Calculated properties

Q: What does GGA-PBE give for AgCuNiSn in F$\bar{4}$3m, cubic?
A: The mean atomic volume is 15.6 Å³ per atom.

Q: What does SCAN give for HfSi$_2$O$_6$ in C2, monoclinic?
A: The mean atomic volume is 15.0 Å³ per atom.

Q: What does LDA give for CuPt-ordered Ga2AsSb in R3m (-1.5% biaxial strain in the (0001) plane)?
A: The mean atomic volume is 24.4 Å³ per atom.

Q: What does GGA-PBEsol give for Sc$_3$GaO$_6$ in R3, rhombohedral (at 10 GPa)?
A: The mean atomic volume is 11.1 Å³ per atom.

Q: What does PBE+D3(BJ) give for PbGa$_4$Te$_7$ in P$\bar{3}$m1, trigonal?
A: The mean atomic volume is 26.9 Å³ per atom.

Q: What does GGA-PBEsol give for CsSnI$_2$Br perovskite in P4/mmm, tetragonal (-2% uniaxial strain along [100])?
A: The mean atomic volume is 43.1 Å³ per atom.

Q: What does RPBE give for WC-type NbN in P-6m2?
A: The mean atomic volume is 11.1 Å³ per atom.
In experiments on it, the volume is 10.44 Å³/atom (diffraction).

Task: estimate the r2SCAN+D3(BJ)-ATM result for InGaPSb in R3m, rhombohedral (-1% biaxial strain in the (0001) plane).
Answer: mean atomic volume 26.6 Å³ per atom

Task: estimate the GGA-PBEsol result for Pb$_3$ZrTi$_2$O$_9$ in Cmmm, orthorhombic.
Answer: mean atomic volume 12.8 Å³ per atom

Task: estimate the PBE+D3(BJ) result for Mo4SSe7 in Pm (-1.2% uniaxial strain along [100]).
Answer: mean atomic volume 19.2 Å³ per atom

Q: What does GGA-PBEsol give for NbSiC$_2$ in P6$_3$mc, hexagonal?
A: The mean atomic volume is 12.1 Å³ per atom.

Task: estimate the GGA-PBE result for ZrTiSi$_2$ in Pmmn, orthorhombic.
Answer: mean atomic volume 16.8 Å³ per atom